DFT-LDA gives Sc4YN5 [Immm] a V/N of 11.5 Å³/atom.
DFT (r2SCAN) gives CuZnHgBSe4 [I-4] a lowest Γ-point phonon frequency excluding acoustic modes (imaginary reported as negative) of 41.19 cm-1.
PET-OMAD-S (machine-learned potential) gives Sc3GaO [Pm-3m] (remark: without LO-TO splitting) a highest optical phonon frequency at Γ of 551 cm-1.
DFT (r2SCAN) predicts that anatase titanium dioxide [I4_1/amd, no. 141] has a V/N of 11.5 Å³/atom. Experimentally, it has a volume of 11.17 Å³/atom (diffraction).
hybrid DFT (HSE06) gives Pt2Si2TiZr [P-4m2, no. 115] (-4.5% biaxial (001) strain at constant perpendicular cell length) a calculated bandgap of 1.67 eV.
DFT-LDA predicts that Pt2SeS [Fmmm] (-2.25% uniaxial strain along [100]) has a total energy per atom referenced to zero strain of 4.274 meV per atom and a uniaxial stress (tension positive) of -2.959 GPa.
DFT (r2SCAN) predicts that HgO2Zn [C2/c, no. 15] (-3% isotropic strain within the (001) plane) (remark: doubtful) has a relative permittivity ε_r (electronic contribution, averaged over directions) of 6.229 and a long-wavelength index of refraction (isotropic average) of 2.496.
hybrid DFT (HSE06) gives AlNiP [P4/nmm, no. 129] a bulk modulus K of 147 GPa.
HISS predicts that As3SbSn2Zn2 [C2, no. 5] (-2.4% isotropic strain within the (001) plane) has a V/N of 25.7 Å³/atom.
DFT (r2SCAN) gives BaGe3Pd [I4mm, no. 107] an electron-phonon resistivity at 300 K of 21.8 μΩ cm.
PET-OMat-S (machine-learned potential) predicts that anti-CdI2-type dititanium oxide has a V/N of 12.3 Å³/atom.
DFT (PBEsol) predicts that RhNiAl2 [Cmmm] has an electronic density of states near the Fermi level (within about 0.2 eV) of 0.533 states/eV per atom, a mean Fermi speed of 5.066 10⁵ m/s, a ħω_p (directional average) of 5.947 eV and a ρ × λ (directional average) of 8.558 10⁻¹⁶ Ω m².